First-principles data

Formula	Symmetry	Method	Cell volume per atom [Å³ per atom]	expt.
Na$_{2}$CoSn$_{5}$	No. 5	GGA-PBEsol	25.0	-
SbAsTe$_{3}$	No. 12	r2SCAN+rVV10	31.4	-
ZnSeF$_{6}$	No. 148	r2SCAN+rVV10	12.4	-
Li$_{2}$NiSc$_{2}$S$_{5}$	No. 166	r²SCAN	17.2	-
Sb	No. 64	r2SCAN+D4	32.4	Sb (R-3m): volume 30.21 Å³/atom (299 K, diffraction)
Bi$_{2}$Cu$_{2}$O$_{5}$	No. 15	r2SCAN+rVV10	13.4	-
Nb$_{2}$V$_{5}$Cu$_{3}$	No. 164	r²SCAN	14.1	-
Ta$_{3}$O$_{4}$N	No. 2	r²SCAN	12.1	-
Ba$_{3}$HfSe$_{5}$	No. 15	r²SCAN	31.8	-
SnMoSe5	P3	r2SCAN+rVV10	24.0	-
CeYPaO6	Imm2	r²SCAN	13.1	-
In$_{4}$As$_{2}$Se$_{3}$	No. 9	r2SCAN+rVV10	28.5	-
MnMoF5	C2/c	r2SCAN+U	14.5	-
Ir4Si3	Ia-3d	r²SCAN	13.8	-
Fe5CoGa2	Pn-3m	r²SCAN	12.0	-
AuCr$_{2}$SbO$_{4}$	No. 143	r2SCAN+U+rVV10	13.7	-